Simulation summary

* alpha-Ho₂Si₂O₇: r²SCAN shifted to the HSE06 gap (remark: 4f levels left out) onset of direct absorption at 1 per μm 7.05 eV, calculated onset above band gap 0.57 eV, onset of direct absorption at 10 per μm 7.72 eV, direct absorption at 589 nm 0.00 per μm, efficiency of an ideal solar cell 0.5 μm thick by direct absorption 0.0 %
* rhombohedral Mg₄GeSi (space group R-3m): r²SCAN electron density of states mass 0.59 m_e, effective density of conduction states at 300 K 1.1e+19 per cm³, distance to the next conduction band 0.39 eV, hole mass 0.37 m_e, hole density of states mass 1.8 m_e, effective density of valence states at 300 K 6.1e+19 per cm³
* hcp Tm: r²SCAN (remark: 4f moments left out) log moment slope with log volume 0.49, hydrostatic bulk modulus 45.3 GPa [experiment: bulk modulus 44.5 GPa (CRC handbook value)]
* cubic AlMnSr₂O₆ (space group Fm-3m): r²SCAN+U permittivity at 633 nm (ε1) 3.3, permittivity at 633 nm (ε2) 0.15
* tetragonal Cu₄HfSc (space group P4/mmm): r²SCAN net moment 0.0 μB per atom
* tetragonal Ga₂BaTe₄ (space group I422): r²SCAN + SOC valence spin splitting 0.00 meV, valence spin splitting coefficient α 0.08 eV Å, conduction spin splitting 0.00 meV
* orthorhombic IrRuW₂ (space group Pmma): r²SCAN states at Fermi level with spin-orbit coupling 0.72 per eV per atom, cohesive energy with spin-orbit coupling 7.03 eV/atom
* monoclinic C₁₂H₈CoN₄O₂ (space group P2₁/c): r²SCAN+rVV10 electron density of states mass 3.3 m_e, effective density of conduction states at 300 K 1.5e+20 per cm³, distance to the next conduction band of its spin 0.00 eV, hole mass 30 m_e, hole density of states mass 12 m_e, effective density of valence states at 300 K 1.1e+21 per cm³
* orthorhombic Al₃Cu₅ (space group Cmmm): r²SCAN plasma frequency 7.21 eV, rms Fermi velocity 11.7 ×10⁵ m/s, resistivity times mean free path 11.4 ×10⁻¹⁶ Ω m², lowest plasma frequency 6.46 eV, highest plasma frequency 7.64 eV, resistivity times mean free path along best axis 10.2 ×10⁻¹⁶ Ω m²
* Mg4MnS5 (space group C2/m): r²SCAN shifted to the HSE06 gap onset of direct absorption at 1 per μm 3.80 eV, calculated onset above band gap 0.35 eV, onset of direct absorption at 10 per μm 4.87 eV, direct absorption at 589 nm 0.00 per μm, efficiency of an ideal solar cell 0.5 μm thick by direct absorption 0.3 %
* cubic MoNb₃Sr₄O₁₂ (space group Im-3m): r²SCAN+U unscreened plasma energy of free electrons 2.42 eV, lowest plasmon 1.38 eV, width of clear window above plasmon 0.00 eV, sunlight absorbed by an opaque piece 73 %, daylight through a 10 nm film 71 %, mean interband ε2 from 800 to 2500 nm 5.3
* tetragonal ZnIr₂Ge (space group P4/mmm): r²SCAN states at the Fermi level 0.33 per eV per atom
* rhombohedral SnGa₈In₃ (space group R3m): r²SCAN resistivity times mean free path along worst axis 10.4 ×10⁻¹⁶ Ω m²
* Na4CeHo3S8 (space group R-3m): r²SCAN nearest neighbours (Ho–S) 2.74 Å, nearest neighbours (Ce–S) 2.83 Å, nearest neighbours (Na–S) 2.87 Å
* tetragonal In₅Ag₃Ba₂ (space group P-4m2): r²SCAN reflectance (450 nm) 58 %, reflectance (550 nm) 62 %, reflectance (633 nm) 57 %, reflectance (650 nm) 58 %
* orthorhombic SnCu₅Pd₆ (space group Cmmm): r²SCAN reflectance (450 nm) 52 %, reflectance (550 nm) 60 %, reflectance (633 nm) 64 %, reflectance (650 nm) 65 %
* trigonal TiAgNaCl₆ (space group P312): r²SCAN+rVV10 shifted to the HSE06 gap calculated onset above band gap 0.10 eV, onset of direct absorption at 10 per μm 2.42 eV, direct absorption at 589 nm 0.00 per μm, efficiency of an ideal solar cell 0.5 μm thick by direct absorption 11.7 %
* triclinic C₁₅H₁₃BrN₂ (space group P-1): r²SCAN+rVV10 nearest neighbours (C–H) 1.08 Å, nearest neighbours (C–N) 1.32 Å, nearest neighbours (C–C) 1.39 Å, nearest neighbours (C–Br) 1.91 Å
* orthorhombic InZnPd (space group Cmcm): r²SCAN field gradient Vzz (Pd) -2.16 ×10²¹ V/m², field gradient's asymmetry (Pd) 0.11, quadrupole coupling size (Pd) 34.4 MHz, highest NQR line (Pd) 10.3 MHz, field gradient Vzz (Zn) 8.48 ×10²¹ V/m², field gradient's asymmetry (Zn) 0.32
* monoclinic C₅H₃CoN₈NaO₂ (space group C2/c): r²SCAN+rVV10 mean Bader basin volume (Na) 8.3 Å³, mean Bader basin volume (Co) 9.7 Å³, mean Bader basin volume (C) 8.4 Å³, mean Bader basin volume (O) 16.2 Å³, mean Bader basin volume (N) 14.4 Å³, mean Bader basin volume (H) 6.1 Å³
* tetragonal Mo₂V₃Nb (space group P4/mmm): r²SCAN absorption of a small sphere in water (400 to 700 nm) 10 μm²/μm³, absorption of a small sphere in water (700 to 1350 nm) 4.0 μm²/μm³
* tetragonal AgCo₄Sc₅ (space group P4/mmm): r²SCAN elastic constant (C11) 180 GPa, elastic constant (C12) 48.1 GPa, elastic constant (C13) 58.1 GPa, elastic constant (C33) 163 GPa, elastic constant (C44) 54.5 GPa, elastic constant (C66) 54.8 GPa
* monoclinic NbS₂Cl₂ (space group C2/m): r²SCAN + SOC valence spin splitting 0.00 meV, valence spin splitting coefficient α 0.00 eV Å, conduction spin splitting 0.00 meV, conduction spin splitting coefficient α 0.00 eV Å
* triclinic VLaON₂ (space group P1): r²SCAN hole mass (at 22° from the normal to the ac plane) 0.80 m_e, hole mass (at 26° from [10−1]) 1.2 m_e, hole mass (at 4° from [111]) 5.7 m_e
* Sr2Hf3O8 (space group C2/m): r²SCAN + SOC r2SCAN gap with the coupling 4.85 eV
* MgRhAuZn (space group Pmmm): r²SCAN wavelength (dip in reflectance) 460 nm, reflectance (dip in reflectance) 46 %
* tetragonal Co₂CaB₂N (space group I4/mmm): r²SCAN plasma frequency 3.12 eV, rms Fermi velocity 3.21 ×10⁵ m/s, resistivity times mean free path 16.8 ×10⁻¹⁶ Ω m², lowest plasma frequency 1.96 eV, highest plasma frequency 3.56 eV, resistivity times mean free path along best axis 12.7 ×10⁻¹⁶ Ω m²
* tetragonal GaIrLaN (space group P4/nmm): r²SCAN (remark: metallic, and in good metals electrons carry most of the heat) bulk over shear modulus 3.11, longitudinal sound speed 4.52 km/s, transverse sound speed 2.14 km/s, mean sound speed 2.41 km/s, Debye temperature 277 K, minimum lattice thermal conductivity 0.73 W/(m K)
* monoclinic IrSc₄Sb (space group P2₁/m): r²SCAN energy of formation -0.8 eV per atom
* orthorhombic Ga₄Te₃ (space group Pnnm): r²SCAN+rVV10 bulk over shear modulus 1.36, longitudinal sound speed 3.41 km/s, transverse sound speed 2.08 km/s, mean sound speed 2.29 km/s, Debye temperature 229 K, minimum lattice thermal conductivity 0.47 W/(m K)
* Sc4SiAsSe2 (space group P2/m): r²SCAN colour CIELAB (L*) 69, colour CIELAB (a*) 1, colour CIELAB (b*) 6, colour CIELAB (C*) 6
* Hf3GaCN (space group P-3m1): r²SCAN permittivity at 633 nm (ε1) 2.2, permittivity at 633 nm (ε2) 22